Calculated properties

Mg$_{2}$SnVO$_{6}$ (space group No. 1) (absolute temperature 300 K) was studied in r²SCAN+U, where its lattice heat conductivity equals 9.8 W/mK, its isotopically pure lattice thermal conductivity equals 9.9 W/mK, its lattice thermal conductivity including grain-boundary scattering (100 nm grains) equals 5.6 W/mK, its lattice contribution to the thermal diffusivity equals 3.3 mm²/s, its C$_{V}$ equals 2.93 MJ/(m³ K) and its heat-capacity-weighted phonon–phonon linewidth in per cent of frequency equals 1.5. vanadium(IV) oxide (VO$_{2}$) (space group No. 61) (absolute temperature 300 K) was studied in r²SCAN+U (remark: These force constants put the top of the spectrum at 813 cm⁻¹, where frozen waves give 856, so the fit is doubtful), where its lattice heat conductivity equals 13 W/mK, its isotopically pure lattice thermal conductivity equals 13 W/mK, its lattice thermal conductivity including grain-boundary scattering (100 nm grains) equals 8.5 W/mK, its lattice contribution to the thermal diffusivity equals 4.3 mm²/s, its C$_{V}$ equals 2.96 MJ/(m³ K) and its heat-capacity-weighted phonon–phonon linewidth in per cent of frequency equals 1.4. In experiments on VO2 (P21/c), the thermal conductivity is 3.5 W/(m K) (polycrystal, 99% dense, 295 K, laser flash). YPS (space group No. 62) (absolute temperature 600 K) was studied in r²SCAN, where its a-axis lattice thermal conductivity equals 3.5 W/mK, its lattice thermal conductivity along the b axis equals 4.3 W/mK and its c-axis lattice thermal conductivity equals 1.9 W/mK. Within r²SCAN+U, Sr$_{6}$Co$_{5}$O$_{15}$ (space group No. 5) (absolute temperature 600 K) is found to have a lattice heat conductivity of 1.8 W/mK, an isotopically pure lattice thermal conductivity of 1.8 W/mK, a lattice thermal conductivity including grain-boundary scattering (100 nm grains) of 1.7 W/mK, a lattice contribution to the thermal diffusivity of 0.58 mm²/s, a C$_{V}$ of 3.08 MJ/(m³ K) and a heat-capacity-weighted phonon–phonon linewidth in per cent of frequency of 6.2. Within r²SCAN, Ca$_{2}$InSbO$_{6}$ (space group No. 14) (absolute temperature 600 K) is found to have a lattice heat conductivity of 2.7 W/mK, an isotopically pure lattice thermal conductivity of 2.7 W/mK, a lattice thermal conductivity including grain-boundary scattering (100 nm grains) of 2.3 W/mK, a lattice contribution to the thermal diffusivity of 0.87 mm²/s, a C$_{V}$ of 3.10 MJ/(m³ K) and a heat-capacity-weighted phonon–phonon linewidth in per cent of frequency of 5.7. Within r²SCAN, scheelite-type silver(I) perrhenate (absolute temperature 300 K) is found to have an a-axis lattice thermal conductivity of 0.87 W/mK, a lattice thermal conductivity along the b axis of 0.87 W/mK and a c-axis lattice thermal conductivity of 0.86 W/mK. NaPr(SeO4)2 (space group P-1) (at 300 K) was studied in r²SCAN, where its a-axis lattice thermal conductivity equals 1.4 W/mK, its lattice thermal conductivity along the b axis equals 1.2 W/mK and its c-axis lattice thermal conductivity equals 1.1 W/mK. Within r²SCAN+rVV10, Sr$_{3}$TaP$_{3}$O (space group No. 62) (absolute temperature 600 K) is found to have a lattice heat conductivity of 2.1 W/mK, an isotopically pure lattice thermal conductivity of 2.1 W/mK, a lattice thermal conductivity including grain-boundary scattering (100 nm grains) of 1.4 W/mK, a lattice contribution to the thermal diffusivity of 1.4 mm²/s, a C$_{V}$ of 1.54 MJ/(m³ K) and a heat-capacity-weighted phonon–phonon linewidth in per cent of frequency of 4.0. Within r²SCAN, strontium orthoplumbate (Sr$_{2}$PbO$_{4}$) (space group No. 55) (absolute temperature 300 K) is found to have a lattice heat conductivity of 7.0 W/mK, an isotopically pure lattice thermal conductivity of 7.0 W/mK, a lattice thermal conductivity including grain-boundary scattering (100 nm grains) of 4.2 W/mK, a lattice contribution to the thermal diffusivity of 3.1 mm²/s, a C$_{V}$ of 2.27 MJ/(m³ K) and a heat-capacity-weighted phonon–phonon linewidth in per cent of frequency of 2.6. MnVO$_{3}$-I (absolute temperature 600 K) was studied in r²SCAN+U, where its a-axis lattice thermal conductivity equals 4.4 W/mK, its lattice thermal conductivity along the b axis equals 4.3 W/mK and its c-axis lattice thermal conductivity equals 3.8 W/mK. Within r²SCAN, SrMgSi (space group No. 62) (absolute temperature 300 K) is found to have a lattice heat conductivity of 3.7 W/mK, an isotopically pure lattice thermal conductivity of 3.7 W/mK, a lattice thermal conductivity including grain-boundary scattering (100 nm grains) of 2.4 W/mK, a lattice contribution to the thermal diffusivity of 2.4 mm²/s, a C$_{V}$ of 1.52 MJ/(m³ K) and a heat-capacity-weighted phonon–phonon linewidth in per cent of frequency of 1.6. Within r²SCAN, Cr$_{3}$Pt (space group No. 223) (absolute temperature 600 K) (remark: metallic, and in good metals electrons carry most of the heat; the lattice part leaves out scattering by electrons, so may be too high) is found to have a lattice heat conductivity of 6.0 W/mK, an isotopically pure lattice thermal conductivity of 6.1 W/mK, a lattice thermal conductivity including grain-boundary scattering (100 nm grains) of 4.5 W/mK, a lattice contribution to the thermal diffusivity of 2.1 mm²/s, a C$_{V}$ of 2.92 MJ/(m³ K) and a heat-capacity-weighted phonon–phonon linewidth in per cent of frequency of 1.0. YPO4 (space group P21/c) (at 600 K) was studied in r²SCAN, where its lattice heat conductivity equals 2.2 W/mK, its isotopically pure lattice thermal conductivity equals 2.2 W/mK, its lattice thermal conductivity including grain-boundary scattering (100 nm grains) equals 2.0 W/mK, its lattice contribution to the thermal diffusivity equals 0.69 mm²/s, its C$_{V}$ equals 3.16 MJ/(m³ K) and its heat-capacity-weighted phonon–phonon linewidth in per cent of frequency equals 3.6. manganese orthotitanate (Mn$_{2}$TiO$_{4}$) (space group No. 95) (absolute temperature 600 K) was studied in r²SCAN+U, where its lattice heat conductivity equals 3.7 W/mK, its isotopically pure lattice thermal conductivity equals 3.7 W/mK, its lattice thermal conductivity including grain-boundary scattering (100 nm grains) equals 2.7 W/mK, its lattice contribution to the thermal diffusivity equals 1.1 mm²/s, its C$_{V}$ equals 3.33 MJ/(m³ K) and its heat-capacity-weighted phonon–phonon linewidth in per cent of frequency equals 7.0. Within r²SCAN, CuMgRhO$_{4}$ (space group No. 74) (absolute temperature 300 K) is found to have an a-axis lattice thermal conductivity of 20 W/mK, a lattice thermal conductivity along the b axis of 25 W/mK and a c-axis lattice thermal conductivity of 19 W/mK. Within r²SCAN+U, Ca7NiIr2O12 (space group R32) (at 300 K) is found to have a lattice heat conductivity of 2.0 W/mK, an isotopically pure lattice thermal conductivity of 2.0 W/mK, a lattice thermal conductivity including grain-boundary scattering (100 nm grains) of 1.7 W/mK, a lattice contribution to the thermal diffusivity of 0.73 mm²/s, a C$_{V}$ of 2.76 MJ/(m³ K) and a heat-capacity-weighted phonon–phonon linewidth in per cent of frequency of 6.1. Sc$_{2}$GeBr$_{2}$ (space group No. 166) (absolute temperature 600 K) was studied in r²SCAN+rVV10, where its lattice heat conductivity equals 3.0 W/mK, its isotopically pure lattice thermal conductivity equals 3.1 W/mK, its lattice thermal conductivity including grain-boundary scattering (100 nm grains) equals 2.5 W/mK, its lattice contribution to the thermal diffusivity equals 1.8 mm²/s, its C$_{V}$ equals 1.66 MJ/(m³ K) and its heat-capacity-weighted phonon–phonon linewidth in per cent of frequency equals 3.0. InIrSe$_{3}$ (space group No. 12) (absolute temperature 600 K) was studied in r²SCAN, where its lattice heat conductivity equals 3.8 W/mK, its isotopically pure lattice thermal conductivity equals 3.9 W/mK, its lattice thermal conductivity including grain-boundary scattering (100 nm grains) equals 2.3 W/mK, its lattice contribution to the thermal diffusivity equals 2.2 mm²/s, its C$_{V}$ equals 1.76 MJ/(m³ K) and its heat-capacity-weighted phonon–phonon linewidth in per cent of frequency equals 2.2. IrPSe (space group No. 29) (absolute temperature 600 K) was studied in r²SCAN, where its lattice heat conductivity equals 15 W/mK, its isotopically pure lattice thermal conductivity equals 15 W/mK, its lattice thermal conductivity including grain-boundary scattering (100 nm grains) equals 9.0 W/mK, its lattice contribution to the thermal diffusivity equals 6.3 mm²/s, its C$_{V}$ equals 2.41 MJ/(m³ K) and its heat-capacity-weighted phonon–phonon linewidth in per cent of frequency equals 0.46. Y3InS6 (space group Pnnm) (at 600 K) was studied in r²SCAN, where its a-axis lattice thermal conductivity equals 0.73 W/mK, its lattice thermal conductivity along the b axis equals 0.79 W/mK and its c-axis lattice thermal conductivity equals 1.4 W/mK. beta-aluminium hydride (absolute temperature 600 K) was studied in r²SCAN, where its lattice heat conductivity equals 12 W/mK, its isotopically pure lattice thermal conductivity equals 12 W/mK, its lattice thermal conductivity including grain-boundary scattering (100 nm grains) equals 8.5 W/mK, its lattice contribution to the thermal diffusivity equals 4.9 mm²/s, its C$_{V}$ equals 2.42 MJ/(m³ K) and its heat-capacity-weighted phonon–phonon linewidth in per cent of frequency equals 3.5. MgMn$_{2}$V$_{2}$O$_{8}$ (space group No. 38) (absolute temperature 600 K) was studied in r²SCAN+U, where its lattice heat conductivity equals 1.9 W/mK, its isotopically pure lattice thermal conductivity equals 1.9 W/mK, its lattice thermal conductivity including grain-boundary scattering (100 nm grains) equals 1.7 W/mK, its lattice contribution to the thermal diffusivity equals 0.62 mm²/s, its C$_{V}$ equals 3.05 MJ/(m³ K) and its heat-capacity-weighted phonon–phonon linewidth in per cent of frequency equals 7.3. Ba2Zr3S8 (space group C2/m) (at 300 K) was studied in r²SCAN+rVV10, where its lattice heat conductivity equals 2.5 W/mK, its isotopically pure lattice thermal conductivity equals 2.5 W/mK, its lattice thermal conductivity including grain-boundary scattering (100 nm grains) equals 1.6 W/mK, its lattice contribution to the thermal diffusivity equals 1.8 mm²/s, its C$_{V}$ equals 1.39 MJ/(m³ K) and its heat-capacity-weighted phonon–phonon linewidth in per cent of frequency equals 2.8. manganese(II) metasilicate (MnSiO$_{3}$) (space group No. 60) (absolute temperature 600 K) was studied in r²SCAN+U, where its lattice heat conductivity equals 1.7 W/mK, its isotopically pure lattice thermal conductivity equals 1.7 W/mK, its lattice thermal conductivity including grain-boundary scattering (100 nm grains) equals 1.6 W/mK, its lattice contribution to the thermal diffusivity equals 0.53 mm²/s, its C$_{V}$ equals 3.13 MJ/(m³ K) and its heat-capacity-weighted phonon–phonon linewidth in per cent of frequency equals 7.9. Within r²SCAN, zinc monoxide (ZnO) (space group No. 156) (absolute temperature 300 K) is found to have a lattice heat conductivity of 36 W/mK, an isotopically pure lattice thermal conductivity of 39 W/mK, a lattice thermal conductivity including grain-boundary scattering (100 nm grains) of 17 W/mK, a lattice contribution to the thermal diffusivity of 13 mm²/s, a C$_{V}$ of 2.81 MJ/(m³ K) and a heat-capacity-weighted phonon–phonon linewidth in per cent of frequency of 0.75. As measured, ZnO (wurtzite, P63mc) has a thermal conductivity of 0.54 W/(cm K) (approximate value). Within r²SCAN, RhSbS (space group No. 29) (absolute temperature 300 K) is found to have an a-axis lattice thermal conductivity of 19 W/mK, a lattice thermal conductivity along the b axis of 17 W/mK and a c-axis lattice thermal conductivity of 21 W/mK. CaMg$_{2}$ZnF$_{8}$ (space group No. 65) (absolute temperature 600 K) was studied in r²SCAN, where its lattice heat conductivity equals 3.3 W/mK, its isotopically pure lattice thermal conductivity equals 3.3 W/mK, its lattice thermal conductivity including grain-boundary scattering (100 nm grains) equals 3.0 W/mK, its lattice contribution to the thermal diffusivity equals 1.0 mm²/s, its C$_{V}$ equals 3.24 MJ/(m³ K) and its heat-capacity-weighted phonon–phonon linewidth in per cent of frequency equals 7.1. Mn2VS4 (space group P-1) (at 300 K) was studied in r²SCAN (remark: metallic, and in good metals electrons carry most of the heat; the lattice part leaves out scattering by electrons, so may be too high), where its lattice heat conductivity equals 7.2 W/mK, its isotopically pure lattice thermal conductivity equals 7.2 W/mK, its lattice thermal conductivity including grain-boundary scattering (100 nm grains) equals 4.3 W/mK, its lattice contribution to the thermal diffusivity equals 3.4 mm²/s, its C$_{V}$ equals 2.14 MJ/(m³ K) and its heat-capacity-weighted phonon–phonon linewidth in per cent of frequency equals 1.6. Within r²SCAN, tricalcium uranate (Ca$_{3}$UO$_{6}$) (space group No. 148) (absolute temperature 600 K) is found to have an a-axis lattice thermal conductivity of 3.3 W/mK, a lattice thermal conductivity along the b axis of 3.3 W/mK and a c-axis lattice thermal conductivity of 3.1 W/mK. Within r²SCAN+U, nickel tantalate (NiTa$_{2}$O$_{6}$) (space group No. 150) (absolute temperature 600 K) is found to have a lattice heat conductivity of 3.9 W/mK, an isotopically pure lattice thermal conductivity of 3.9 W/mK, a lattice thermal conductivity including grain-boundary scattering (100 nm grains) of 2.9 W/mK, a lattice contribution to the thermal diffusivity of 1.1 mm²/s, a C$_{V}$ of 3.48 MJ/(m³ K) and a heat-capacity-weighted phonon–phonon linewidth in per cent of frequency of 4.1. copper monoxide (CuO) (space group No. 131) (absolute temperature 600 K) was studied in r²SCAN, where its a-axis lattice thermal conductivity equals 25 W/mK, its lattice thermal conductivity along the b axis equals 25 W/mK and its c-axis lattice thermal conductivity equals 15 W/mK. Within r²SCAN, Y$_{3}$GaO$_{6}$ (space group No. 36) (absolute temperature 600 K) is found to have an a-axis lattice thermal conductivity of 3.0 W/mK, a lattice thermal conductivity along the b axis of 2.4 W/mK and a c-axis lattice thermal conductivity of 3.7 W/mK.